DFT results

YBiSbO4Br (I4/mmm), +1.5% biaxial strain in the (001) plane by PBEsol => strain perpendicular to the (001) plane -1.240 %
defect chalcopyrite HgIn₂Se₄, +1.5% (001) biaxial strain by PBE => average volume per atom 31.0 Å3/atom; vs measured: unstrained HgIn2Se4 (I-4): volume 28.00 Å³/atom (diffraction)
GeSiO4 (Cmmm), at 4 GPa by PBE => m_h* (harmonic average over directions) 1.296 m₀
Hg2Zn5S6Te (R3m), +2% biaxial strain in the (0001) plane by PBEsol => strain energy E_s 5.203 meV per atom, average of the two in-plane principal stresses (tension taken as positive) 2.145 GPa